{"compound": "CsH₄AlO₂F₄", "space_group": "C2/c", "system": "neutral interstitial Al, 24-atom supercell", "method": "HSE12", "remark": "doubtful: differences from other cells or methods may come from unequal k-meshes, smearings or other settings", "highest spin moment of any atom [μB]": 0.244}
{"compound": "MgVO₃", "space_group": "Cmcm", "method": "PET-OMat-S+D3(BJ) (machine-learned potential)", "minimum optical phonon frequency ω_min at the Γ point (imaginary modes negative) [cm^-1]": 76.86}
{"compound": "Ca3Sc3ZnS8", "space_group": "R-3m", "system": "P substituting for S (6-fold site), 1 in 16", "method": "PBEsol", "average DOS within approximately ±0.4 eV of the Fermi level [states/eV per atom]": 0.154}
{"compound": "Y₈CP₃Se₃", "space_group": "R-3m", "method": "r2SCAN", "lattice parameter a [Å]": 7.936, "lattice parameter c [Å]": 19.86}
{"compound": "CsCl-type PdMg", "method": "PET-OMAD-S (machine-learned potential)", "average volume per atom [Å³ per atom]": 15.5, "observed": "volume 15.78 Å³/atom (diffraction)"}
{"compound": "PbCdSn2Se2S2", "space_group": "C2/m", "method": "PBEsol", "average bond length from Se to its 6 closest atoms [Å]": 2.934, "average bond length from S to its 6 closest atoms [Å]": 2.893}
{"compound": "CaNi₂Ga₂", "space_group": "P4/nmm", "system": "(100) facet, film 4.1 angstroms in thickness", "method": "mBEEF", "remark": "doubtful", "electron work function [eV]": 2.87}
{"compound": "Rb2WF4Cl2", "space_group": "C2/m", "method": "r2SCAN", "lattice parameter a [Å]": 12.12, "cell parameter along the b axis [Å]": 6.276, "lattice parameter c [Å]": 5.068, "volumetric mass density [g/cm³]": 4.326, "mean nearest-neighbour distance [Å]": 2.267, "conventional-cell β [°]": 92.65}
{"compound": "Sc₄Pt₃Ga", "space_group": "R-3m", "method": "PBEsol", "B0 [GPa]": 132}
{"compound": "Ge3As2P", "space_group": "C2/m", "method": "r2SCAN+rVV10", "calculated smallest direct gap [eV]": 0.755}
{"compound": "BaNi₂Ga₂", "space_group": "I4/mmm", "system": "(100) facet, film 8.3 angstroms in thickness", "method": "HSE06", "remark": "doubtful: it includes the strain energy of another functional's geometry", "surface formation energy [J/m²]": 0.85}
{"compound": "Ti₂Ir₂Au", "space_group": "P4/mbm", "system": "Pt replacing Ir, substituted fraction x = 1/12", "method": "PBEsol", "average DOS within approximately ±0.4 eV of the Fermi level [states/eV per atom]": 0.619}
{"compound": "beta-trisilicon tetranitride", "system": "Nb replacing Si, substituted fraction x = 1/18", "method": "DSH", "remark": "doubtful", "calculated largest spacing between adjacent energy levels near the Fermi level [eV]": 3.305, "observed": "undoped Si3N4 (amorphous): band gap 5.0 eV (stoichiometric)"}
{"compound": "Hf₃ZnGa₃", "space_group": "C2/m", "system": "(001) facet, film 12.3 angstroms in thickness", "method": "HSE06", "average DOS within approximately ±0.2 eV of the Fermi level [states/eV per atom]": 0.392}
{"compound": "ZnSnSbBi", "space_group": "R3m", "system": "(11-20) surface, 9.1 Å film", "method": "r2SCAN", "electron work function [eV]": 4.41}
{"compound": "Pd₂AuSi₄", "space_group": "R-3m", "system": "(11-20) facet, film 9.7 angstroms in thickness", "method": "PBEsol", "electron work function [eV]": 4.62}
{"compound": "Y5Ir4In", "space_group": "P4/mmm", "system": "neutral Ir vacancy (13-fold site), 40-atom cell", "method": "PBEsol", "average DOS within approximately ±0.4 eV of the Fermi level [states/eV per atom]": 0.538}
{"compound": "La₄Ni₃PdZn₂", "space_group": "Cm", "method": "PBEsol", "ΔHf [eV atom⁻¹]": -0.42}
{"compound": "LaC₈", "space_group": "P6/mmm", "system": "(10-11) facet, film 12.7 angstroms in thickness", "method": "HISS+SOC", "average DOS within approximately ±0.2 eV of the Fermi level [states/eV per atom]": 0.138}
{"compound": "WPt₉In₂", "space_group": "P4/mmm", "system": "Zn replacing Pt (site 1 of 4), 11.1% Zn substitution", "method": "LDA", "average DOS within approximately ±0.4 eV of the Fermi level [states/eV per atom]": 0.662}
{"compound": "ordered In₀.₅Ga₀.₅S₀.₇₅Se₀.₂₅", "space_group": "R3m", "system": "neutral interstitial O, relative to the pure elements, supercell of 32 atoms", "method": "r2SCAN+D3(BJ)", "defect formation enthalpy ΔHf [eV]": -0.09}
{"compound": "CoCuInBi", "space_group": "Pmc21", "system": "(010) surface, 5.5 Å film", "method": "vdW-DF2", "net spin moment [μB per atom]": 0.16}
{"compound": "CrB-type yttrium monosilicide", "method": "PBEsol", "average volume per atom [Å³ per atom]": 21.1}
{"compound": "SrSn2Te3", "space_group": "Pmc21", "system": "(110) surface, 12.1 Å film", "method": "BEEF-vdW", "CBM depth below vacuum [eV]": 3.57}